Simulation summary

Ni1 Pd1 (R$\bar{3}$m), Al at the Ni position, 6.25% Al substitution
functional: LDA
DOS near E$_{F}$ (about ±0.4 eV): 1.418 states/eV per atom
spin polarization around the Fermi energy: -49.99 %
largest local spin magnetic moment μ$_{spin}$: 0.749 μ_B

Mg1 O2 Zn1 (R$\bar{3}$m), neutral vacant O site, cell size N$_{atoms}$ = 52
functional: r2SCAN
theoretical widest DOS gap near the Fermi level E$_{F}$: 2.401 eV
theoretical HOMO-LUMO gap: 2.401 eV
observed: Mg1 O2 Zn1 (alloy, P63mc): band gap = 4.5 eV (film)

Cd1 Ti1(100) surface (P4/nmm), film thickness 10.0 Å
functional: r2SCAN
remark: doubtful: it includes the strain energy of another functional's geometry
surface energy γ: 1.54 J/m2

Cu3 In1 O2(0001) surface (R$\bar{3}$m), film thickness 6.5 Å
functional: r2SCAN
ionization energy: 4.81 eV

wurtzite AlN(10$\bar{1}$0) surface (P6$_{3}$mc), film thickness 16.2 Å
functional: MACE-MPA-0+D3(BJ) (machine-learned potential)
surface energy γ: 2.49 J/m2

Al2 N1 P1 (P3m1)
functional: PET-OMat-S (machine-learned potential)
V/N: 15.2 Å3/atom

Ge1 Si2 (C2/m), neutral vacant Si site (next to 2 Ge and 2 Si), cell size N$_{atoms}$ = 36
functional: PBE
remark: doubtful
total magnetization of the cell: 0.400 μ_B
largest local spin magnetic moment μ$_{spin}$: 0.062 μ_B

Ge1 Sb2 Te4(10$\bar{1}$1) surface (R$\bar{3}$m), film thickness 3.7 Å
functional: WC
WF: 4.86 eV

In4 S3 Se1 (R3m)
functional: MACE-MPA-0+D3(BJ) (machine-learned potential)
E$_{form}$: -0.58 eV/atom

Cd1 Hg2 Te3 (C2)
functional: PBEsol
lattice constant a: 7.795 Å
unit cell dimension b: 4.537 Å
c-axis lattice parameter: 10.22 Å
density: 8.245 g/cc
average nearest-neighbor distance: 2.744 Å
average distance from Cd to its 4 nearest neighbors: 2.854 Å

Al1 As2 Ga1 (P3m1), neutral vacant Al site (site 1 of 4), cell size N$_{atoms}$ = 48
functional: r2SCAN
average outward displacement of the defect's nearest neighbors: -0.110 Å
maximum host-atom displacement: 0.151 Å

ZrBr3 (P63/mcm), Ti substituting for Zr, 16.7% Ti
functional: PBE+D3(BJ)
lattice constant a: 6.696 Å
c-axis lattice parameter: 6.158 Å
mean distance between the dopant and its 6 nearest neighbours: 2.622 Å
relative variation of the volume per atom: -0.523 %

L10 FePt (P4/mmm), (110) surface, 11.4 Å film
functional: PBE
remark: doubtful: it includes the strain energy of another functional's geometry
surface energy γ: 2.11 J/m2

B6 Ca1(110) surface (Pm$\bar{3}$m), film thickness 11.7 Å
functional: PBEsol
remark: doubtful: it includes the strain energy of another functional's geometry
surface energy γ: 3.11 J/m2

Td-WSe$_{2}$, 2D form, 2L
functional: PET-OMat-S+D3(BJ) (machine-learned potential)
cleavage energy: 0.56 J/m2

C5 Si4 Ta1 (R3m), As at the C position (site 3 of 5), sublattice concentration 1/20
functional: GFN1-xTB (tight binding)
DOS near E$_{F}$ (about ±0.4 eV): 0.255 states/eV per atom

Ge1 Si1 Sn2 (P3m1)
functional: SevenNet-l3i5 (machine-learned potential)
lowest Γ-point phonon frequency excluding acoustic modes (imaginary reported as negative): 58.92 1/cm

ilmenite-type LiNbO$_{3}$(0001) surface (R$\bar{3}$), film thickness 18.9 Å
functional: optB88-vdW
ionization energy: 6.98 eV

C2 Ge1 Si4 Sn1 (P3m1)
functional: PET-MAD-S 1.6 (machine-learned potential)
V/N: 16.7 Å3/atom

Al2 Mg1 (P$\bar{3}$m1)
functional: PBEsol
lattice constant a: 2.961 Å
c-axis lattice parameter: 7.149 Å
density: 2.395 g/cc
average nearest-neighbor distance: 2.870 Å
closest atom–atom distance: 2.825 Å

HfSSe (P3m1), sheet, 3 layers
functional: LDA
theoretical bandgap: 0.46 eV

Au5 Cu1 Sn6 (P$\bar{3}$m1)
functional: SevenNet-l3i5 (machine-learned potential)
V/N: 23.1 Å3/atom

Cl3 Sc1, Te at the Cl position in a sheet, sublattice concentration 1/24
functional: PBE
remark: doubtful
ionization energy: 6.56 eV

Se4 Sn1 Ti1 (P3m1), neutral vacant Se site (site 2 of 4), 24-atom supercell, elemental reference states
functional: optB88-vdW
remark: doubtful: it includes the strain energy of another functional's geometry
formation enthalpy: 0.91 eV

C1 N1 Nb1 Zr1(110) surface (P4/mmm), film thickness 6.7 Å
functional: PET-OMat-S (machine-learned potential)
surface energy γ: 1.21 J/m2

N2 Ti1 W1(11$\bar{2}$0) surface (P$\bar{6}$m2), film thickness 8.5 Å
functional: PBE
remark: doubtful: it includes the strain energy of another functional's geometry
surface energy γ: 2.85 J/m2

Cd1 O1, (10$\bar{1}$0)-oriented film, ~12 Å thick, outermost Cd replaced by Ni
functional: LDA
WF: 5.61 eV

Ge1 Ni1 Ru1 Si1(001) surface (P2$_{1}$/m), film thickness 19.4 Å
functional: optB86b-vdW
remark: doubtful: it includes the strain energy of another functional's geometry
surface energy γ: 1.77 J/m2

cubic AlP
functional: GFN1-xTB (tight binding)
Voigt–Reuss–Hill shear modulus: 36.62 GPa
Hill-averaged Young's modulus: 93.15 GPa
C11: 101.4 GPa
C12: 51.42 GPa
C44: 47.29 GPa
polycrystalline Poisson's ratio ν (Hill average): 0.272

Hf3NbN4 (C2/m), Na substituting for Hf (site 2 of 2), 8.33% Na
functional: PBE
DOS near E$_{F}$ (about ±0.4 eV): 0.285 states/eV per atom

B1 O1 W4(100) surface (I$\bar{4}$m2), film thickness 4.4 Å
functional: PBE
WF: 4.18 eV

Cu1 Li1 S1(11$\bar{2}$0) surface (P6$_{3}$/mmc), film thickness 5.8 Å
functional: r2SCAN+D3(BJ)
theoretical bandgap: 2.19 eV
observed: Cu1 Li1 S1 (phase not stated): optical gap = 2.5 eV (forbidden direct transition assumed, sputtered film, optical transmission and reflection)